DFT results

crystal & symmetry & system & functional & remark & result & experiment \\
\hline
MnFe4 & C2/m, monoclinic & - & MACE-MPA-0 (machine-learned potential) & - & volume 11.5 Å³ per atom & - \\
CuZnGaSe3 & Cm, monoclinic & - & r2SCANh & - & calculated direct gap Eg,dir 0.322 eV & - \\
ScTiPd6 & P4/mmm, tetragonal & +2% (001) biaxial strain & DFT-HSE06 & doubtful & electronic DOS in a window of about ±0.2 eV centered on the Fermi energy 0.198 states/eV per atom & - \\
ordered In0.5Sc0.5N & P3m1, trigonal & - & N12 & - & me* 0.15 m0 & - \\
cadmoselite (CdSe) & - & +6.75% [11-20]/[0001] shear strain & TPSS & - & calculated direct gap Eg,dir 0.660 eV & unstrained CdSe (hexagonal, P63mc): band gap 1.75 eV \\
NaCa2BiO5 & Immm, orthorhombic & - & DFT-HSE06 & - & calculated direct gap Eg,dir 3.042 eV & - \\
Hf3S4Te2 & P-3m1, trigonal & - & r2SCAN+D3(BJ) & - & volume 24.9 Å³ per atom & - \\
NaMgSbCl6 & P312, trigonal & - & MACE-MPA-0+D3(BJ) (machine-learned potential) & - & polycrystalline shear modulus in the Voigt-Reuss-Hill approximation 11.09 GPa; aggregate Young's modulus Y (VRH) 28.77 GPa; C11 46.72 GPa; C12 23.13 GPa; C13 13.61 GPa; C33 29.10 GPa & - \\
Pd2B & I4/mcm & on the lattice of Co2B & DFT-r2SCAN & - & electronic DOS in a window of about ±0.4 eV centered on the Fermi energy 0.300 states/eV per atom; polycrystalline shear modulus in the Voigt-Reuss-Hill approximation 184.6 GPa; aggregate Young's modulus Y (VRH) 517.1 GPa; C11 1143 GPa; C12 808.5 GPa; C13 695.6 GPa & - \\
LaZnNb2O7Cl & P4/mmm, tetragonal & - & DFT-PBEsol & doubtful & hole effective mass mh* harmonically averaged over directions 0.969 m0 & - \\
Al2Ga2S5Se & C2, monoclinic & -0.75% (001) biaxial strain & DFT-HSE06 & - & volume 17.9 Å³ per atom & - \\
Ag2Sb2MnTe6 & C2/m, monoclinic & - & DFT-r2SCAN & - & formation energy from the elements -0.17 eV per atom & - \\
TaWMo4CuIr & Pmm2 & +3% biaxial strain in the (010) plane & DFT (LDA) & - & calculated bandgap 0.00 eV & - \\
Ir7RhNi2 & P3m1, trigonal & ε_[0001] = -3%, uniaxial & DFT-r2SCAN & - & volume 13.4 Å³ per atom & - \\
C5H4N2O3S2 & P-1, triclinic & under 1 GPa pressure & HSE06+D3 & - & unit-cell parameter a 5.730 Å; b-axis length 7.288 Å; c 8.852 Å; crystallographic density Dx 2.016 g/cm3; average nearest-neighbor distance 1.230 Å; d_min(N–first shell) 1.011 Å & C5H4N2O3S2 (P-1): a = 5.833, b = 7.459, c = 9.197 Å (293 K, X-ray diffraction, on the paper's own axes) \\
HgBr3 & C2, monoclinic & - & DFT (LDA) & doubtful: it includes the strain energy of another functional's geometry & formation energy from the elements -0.62 eV per atom & - \\
LiTaRuSi & F-43m, cubic & - & DFT-PBEsol & - & formation energy from the elements -0.52 eV per atom & - \\
AuGeSb & F-43m, cubic & - & DFT-r2SCAN & - & volume 23.4 Å³ per atom & - \\
C24H15BiF6O8S8 & P-1, triclinic & - & SevenNet-l3i5+D3(BJ) (machine-learned potential) & - & formation energy from the elements -0.48 eV per atom & - \\
alpha-WO3 & P4/ncc, tetragonal & ε_[100] = +2.4%, uniaxial & SevenNet-l3i5 (machine-learned potential) & - & strain energy 3.749 meV/atom; tension-positive uniaxial stress 3.954 GPa & - \\
Ti2WAl3 & Cmmm, orthorhombic & - & DFT-PBEsol & - & electronic DOS in a window of about ±0.2 eV centered on the Fermi energy 0.658 states/eV per atom & - \\
Fe6CoNi3 & P4mm, tetragonal & - & DFT-PBEsol & - & formation energy from the elements 0.01 eV per atom & - \\
Fe5PtPd3Ni & P4mm & -1% biaxial strain in the (100) plane & DFT-PBEsol & - & net magnetization 1.62 Bohr magnetons per atom & - \\
C4H12F4O2Se2Sn2 & P-1 & - & r2SCAN+D3(BJ)-ATM & - & calculated bandgap 4.04 eV & - \\
NbNi2Zn3 & P4/mmm, tetragonal & - & DFT-HSE06 & doubtful: it includes the strain energy of another functional's geometry & formation energy from the elements -0.17 eV per atom & - \\
C4H3F2N & Pbca & at 1 GPa & DFT (LDA) & - & hole effective mass mh* harmonically averaged over directions 2.149 m0 & - \\
D03 Fe3Si & - & ε_[001] = -2.4%, uniaxial & DFT-PBEsol & - & electronic DOS in a window of about ±0.2 eV centered on the Fermi energy 0.940 states/eV per atom; average band velocity magnitude at EF 2.012 10⁵ m/s; spin polarization near the Fermi level 19.74 %; largest single-site spin moment (m_max) 2.466 μ_B; strain energy 3.674 meV/atom; tension-positive uniaxial stress -4.500 GPa & unstrained Fe3Si (DO3 ordered, Fm-3m): ordered moment 1.35 μB (for Fe, polarized neutron diffraction) \\
Pb5SnS3Te3 & P3m1, trigonal & ε_[0001] = -1.2%, uniaxial & DFT-HSE06 & - & calculated direct gap Eg,dir 0.717 eV; strain energy 0.681 meV/atom; tension-positive uniaxial stress -0.590 GPa & - \\
BaMgAg2V2O8 & P-3 & -0.8% uniaxial strain along [0001] & DFT-PBEsol & - & volume 13.2 Å³ per atom & - \\
In2Si2O7 & C2/m, monoclinic & - & DFT-PBEsol & - & static dielectric constant κ 9.4 & - \\
LaScAl2O6 & P4/mmm, tetragonal & - & AM05 & - & me* 0.71 m0 & - \\
H6SeSBr2 & R3m, rhombohedral & +1% (0001) biaxial strain & DFT-r2SCAN & - & calculated bandgap 4.80 eV & - \\